DFT results

1. α-Y2NCl3, v_Cl⁰ defect (8-fold site), 24-atom simulation cell, with respect to the elemental phases: PET-OMat-S (machine-learned potential) formation energy 3.99 eV
2. baddeleyite (ZrO2), Mo_Zr defect, 1/8 substitution: GW (G₀W₀@r2SCAN) (remark: doubtful) calculated widest gap near the Fermi level 2.804 eV; vs measured: undoped ZrO2 (P21/c): band gap = 5.5 eV
3. orthorhombic HgZn2CdSTe3 [Amm2, orthorhombic]: Stillinger-Weber (force field) transverse speed of sound in a polycrystal 1.867 km/s, elastic Debye temperature 203.9 K
4. monoclinic indium gallium aluminum arsenide (InGa2Al5As8) [Cm, monoclinic], Tl_Al defect (site 1 of 5), 1/10 substitution: GW (G₀W₀@r2SCAN) calculated widest gap near the Fermi level 1.713 eV, calculated gap between filled and empty levels 1.713 eV
5. hexagonal tantalum niobium vanadium nitride (Ta2NbV3N6) [P-6, hexagonal], Va_V⁰ defect (3-fold site), 36-atom host supercell: GGA-PBEsol density of states within about 0.4 eV of the Fermi level 0.280 states/eV per atom
6. Zr3O2 [R-3c]: MACE-MPA-0 (machine-learned potential) bulk modulus 187 GPa
7. tetragonal Mg-Pt-Cu compound Mg4PtCu [I422, tetragonal], (100) facet, t_film = 9.6 Å: GGA-PBEsol density of states within about 0.2 eV of the Fermi level 0.423 states/eV per atom
8. orthorhombic GeSiCSn [I212121, orthorhombic], B_C defect, 1/8 substitution: N12 (remark: doubtful: it includes the strain energy of another functional's geometry) substitution energy -0.40 eV
9. orthorhombic Cu-In-Sn-Bi compound Cu4InSn2Bi [Pmm2, orthorhombic]: HSE06 hybrid DFT calculated band gap 0.00 eV
10. trigonal W2S2SeTe [P3m1, trigonal], v_S⁰ defect (site 1 of 4), 36-atom simulation cell, with respect to the elemental phases: rVV10 formation energy 3.64 eV
11. delafossite AgAlO2 [R-3m]: HSE06 hybrid DFT calculated band gap 2.81 eV; vs measured: optical gap = 3.6 eV (powder, diffuse reflectance)
12. HfTaNbWC4 [Cm]: vdW-DF-cx formation energy -0.63 eV/atom
13. orthorhombic Ca-Sc-Ni-Al compound CaScNi2Al4 [Amm2, orthorhombic]: r2SCAN meta-GGA formation energy -0.56 eV/atom
14. zircon-type VScO4, Nb_Sc defect, 1/6 substitution: HSE06 hybrid DFT calculated widest gap near the Fermi level 3.626 eV, calculated gap between filled and empty levels 0.371 eV; vs measured: undoped VScO4 (I41/amd): optical gap = 3.49 eV (77 K, lowest band of the luminescence excitation spectrum)
15. Ni3Co [P63/mmc]: WC net magnetic moment 0.91 μB/atom; vs measured: Co0.25Ni0.75 (alloy, fcc, Fm-3m): saturation moment per atom = 0.876 μB (298 K)
16. TiNi7 [Fm-3m], V substituting for Ti, 1 in 4: GGA-PBEsol substitution energy 0.82 eV
17. trigonal Ge2Si [P31m, trigonal], v_Ge⁰ defect (next to 4 Ge), 36-atom host supercell: GGA-PBEsol (remark: doubtful) net spin moment of the cell 0.246 μB, largest spin moment on one atom 0.024 μB
18. LiSrAs [Pnma], (010) surface, 11.2 Å film: HSE06 hybrid DFT ionization energy 3.29 eV
19. orthorhombic lead tin selenide (PbSnSe2) [Cmmm, orthorhombic], (001) facet, t_film = 15.1 Å: r2SCAN+rVV10 ionization energy 4.11 eV
20. orthorhombic Ga3AsSb2 [Pmm2, orthorhombic], v_Ga⁰ defect (site 3 of 4), 24-atom host supercell: r2SCAN meta-GGA mean outward shift of the defect site's first shell of neighbours -0.194 Å, largest shift of a host atom 0.241 Å
21. hexagonal ZrHfAsP [P-6m2, hexagonal], (11-20) facet, t_film = 5.5 Å: GGA-PBEsol calculated band gap 0.00 eV
22. sinoite (Si2N2O), Rh_Si defect, 1/12 substitution: r2SCAN meta-GGA net spin moment of the cell 1 μB, largest spin moment on one atom 0.544 μB
23. TaPt5 [C2/m]: SevenNet-0 (machine-learned potential) formation energy -0.52 eV/atom
24. cubic Ba3GeO [Pm-3m, cubic]: AM05 shear modulus (Hill average) 26.87 GPa, Young's modulus (Hill average) 66.05 GPa, elastic constant C11 80.64 GPa, elastic constant C12 20.66 GPa, elastic constant C44 24.97 GPa, Poisson's ratio (Hill average) 0.229